Calculations on ordered NaMgP₀.₅Sb₀.₅ (P4mm, tetragonal) with r²SCAN yield a formation energy per atom of -0.68 eV atom⁻¹.
With DFT-LDA, we obtain for YAlO3 (Pnma) (-2.4% biaxial strain in the (001) plane) a direction-averaged optical dielectric constant of 4.190 and a n_∞ (orientational average) of 2.047. In the lab, unstrained YAlO3 (Pnma) shows a refractive index of 1.95 (single crystal, at 370 nm, Ce-activated). In the lab, unstrained YAlO3 (orthorhombic distorted perovskite (Pbnm), Pnma) shows an electronic permittivity of 3.677 (single crystal, along a, 300 K, spectroscopic ellipsometry).
Calculations on Ga₅AlP₄As₂ (P3m1, trigonal) with GGA-PBEsol yield a directionally averaged hole effective mass (harmonic mean) of 0.197 m₀, a VRH shear modulus G of 46.50 GPa, a Young's modulus (Voigt–Reuss–Hill average) of 115.1 GPa, a C11 of 139.4 GPa and a C12 of 42.85 GPa.
With DFT-LDA, we obtain for CdZn3S2Te2 (Pm) (remark: without LO-TO splitting) an ω_max(Γ) of 335 cm-1.
With PBEsol+DMFT, we obtain for Co3Ga2Ge (Cmmm) a maximum dynamically screened moment of a d shell in the paramagnetic state of 0.320 Bohr magnetons, a largest instantaneous d-electron local moment of 1.379 Bohr magnetons and a quasiparticle mass renormalization of 1.612.
Calculations on HfZrSi (P63/mmc) with HSE (remark: without LO-TO splitting) yield an ω_max(Γ) of 329 cm-1.
Calculations on AgRhCuSi (F4̄3m, cubic) with r2SCAN+SOC yield an electronic density of states near the Fermi level (within about 0.2 eV) of 0.436 states/eV per atom and a mean Fermi velocity ⟨v_F⟩ of 7.523 10⁵ m/s.
With DFT-LDA, we obtain for TiClI3 (P63mc) (at 3 GPa) a theoretical lowest direct bandgap of 1.212 eV.